{"compound": "FeW3", "space_group": "Fm-3m, #225", "method": "PET-OMat-S (machine-learned potential)", "remark": "without LO-TO splitting", "top zone-centre optical mode [1/cm]": 193}
{"compound": "Y4AsP2Se", "space_group": "P2/m, #10", "method": "HSE06", "mean density of states in a window of roughly ±0.4 eV centred on E_F [states/eV per atom]": 0.199}
{"compound": "CaSn2Se3", "space_group": "C2/m, #12", "method": "LDA", "calculated E_g (direct) [eV]": 0.660}
{"compound": "Ta4AuSiC2", "space_group": "P-6m2", "method": "r2SCAN", "lattice parameter a [Å]": 3.202, "unit cell dimension c [Å]": 12.86, "calculated density [g/cc]": 14.15, "mean nearest-neighbour distance [Å]": 2.327, "minimum interatomic distance [Å]": 2.170}
{"compound": "(1 0 0) In2Ga3As2Sb3 surface", "space_group": "Imm2, #44", "system": "film 8.6 angstroms in thickness", "method": "HSE06", "IP [eV]": 4.9}
{"compound": "beta-TeI", "space_group": "C2/m", "system": "sheet, 1 layer", "method": "rVV10", "hole eff. mass (directional harmonic avg.) [m_0]": 0.525}
{"compound": "AlP3", "system": "(10-11) thin film, thickness of about 10 Å, with substitution of the outermost Al by Ga", "method": "HISS", "remark": "doubtful: this k-mesh is coarse for a metal", "IP [eV]": 5.1}
{"compound": "BaY2Ag3", "system": "(110) thin film, about 8 Å thick, orientation given in the ordered crystal's axes, with europium in place of the outermost barium", "method": "PBEsol", "mean density of states in a window of roughly ±0.2 eV centred on E_F [states/eV per atom]": 1.028, "near-E_F spin polarization [%]": 13.21, "maximum local spin moment [Bohr magnetons]": 6.992}
{"compound": "Nb2MoSe6", "space_group": "C2/m", "system": "sheet, 2 layers", "method": "r²SCAN+D3(BJ)", "cleavage energy E_cl [J m-2]": 0.5}
{"compound": "YMnNi4", "space_group": "F-43m, #216", "system": "Zr_Y defect, 1 of 4 replaced", "method": "PBEsol", "mean density of states in a window of roughly ±0.4 eV centred on E_F [states/eV per atom]": 0.845, "near-E_F spin polarization [%]": -32.32, "net spin magnetisation per cell [Bohr magnetons]": 20.73, "maximum local spin moment [Bohr magnetons]": 3.767}
{"compound": "Sr2CaZn3Sn4", "space_group": "C222, #21", "system": "Ba_Sr defect, 1 of 6 replaced", "method": "r²SCAN+rVV10", "mean density of states in a window of roughly ±0.4 eV centred on E_F [states/eV per atom]": 0.250}
{"compound": "Au4Ag5In", "space_group": "C2/m", "system": "(100) surface, 7.2 Å film", "method": "HSE12", "remark": "doubtful", "mean density of states in a window of roughly ±0.2 eV centred on E_F [states/eV per atom]": 0.176}
{"compound": "Ti2RuZn", "space_group": "P4/mmm, #123", "system": "Ni_Zn defect, 1 of 8 replaced", "method": "LDA", "mean density of states in a window of roughly ±0.4 eV centred on E_F [states/eV per atom]": 0.682}
{"compound": "(0 1 0) TaAu5 surface", "space_group": "Amm2, #38", "system": "film 7.0 angstroms in thickness", "method": "r2SCAN", "E_surf [J m-2]": 1.2}
{"compound": "Ti2ZnN MAX phase", "system": "Mo_Zn defect, 1 of 8 replaced", "method": "PBEsol", "energy of substitution [eV]": 1.1}
{"compound": "(10-10) La3Pd6Zn2Al surface", "space_group": "P-3m1, #164", "system": "film 4.9 angstroms in thickness", "method": "WC", "remark": "doubtful: it includes the strain energy of another functional's geometry", "E_surf [J m-2]": 1.2}
{"compound": "3R-AgInO2", "expt.": "optical gap 2.1 eV (from a Tauc plot, at an unstated temperature, by diffuse reflectance, on a powder)", "method": "HSE06", "calculated largest spacing between adjacent energy levels near the Fermi level [eV]": 1.657, "calculated electronic gap between occupied and empty levels [eV]": 1.657}
{"compound": "Ir3Si", "space_group": "I4/mcm", "system": "Ta substituting for Ir (13-fold site), 1 in 24", "method": "HSE06", "mean density of states in a window of roughly ±0.4 eV centred on E_F [states/eV per atom]": 0.331}
{"compound": "tausonite (SrTiO3)", "system": "Lu_Ti defect, 1 of 8 replaced", "expt.": "undoped SrTiO3 (Pm-3m): band gap 3.2 eV (298 K)", "method": "r2SCAN", "calculated largest spacing between adjacent energy levels near the Fermi level [eV]": 2.332, "calculated electronic gap between occupied and empty levels [eV]": 0.000}
{"compound": "YHfIr2", "space_group": "P4/mmm, #123", "method": "PBEsol", "remark": "without LO-TO splitting", "top zone-centre optical mode [1/cm]": 197}
{"compound": "(1 1 0) bcc Fe surface", "system": "film 5.9 angstroms in thickness", "method": "PBEsol", "mean density of states in a window of roughly ±0.2 eV centred on E_F [states/eV per atom]": 1.192, "near-E_F spin polarization [%]": -14.14, "maximum local spin moment [Bohr magnetons]": 2.535, "atomic orbital magnetic moment (most magnetic element) [Bohr magnetons]": 0.049}
{"compound": "Pt7Ag5", "space_group": "Pmm2, #25", "system": "Zn_Pt defect (site 1 of 5), 1 of 21 replaced", "method": "r2SCAN", "mean density of states in a window of roughly ±0.4 eV centred on E_F [states/eV per atom]": 0.621}
{"compound": "Rh2NiInB", "space_group": "P4/mmm, #123", "method": "HSE06", "remark": "doubtful: the average over energy may be far from the value at the Fermi level itself, and can even change the other way", "mean density of states in a window of roughly ±0.4 eV centred on E_F [states/eV per atom]": 0.155}
{"compound": "BeZnS2", "space_group": "Pmn21", "system": "(010) surface, 21.7 Å film", "method": "r2SCAN", "calculated E_g (direct) [eV]": 3.396}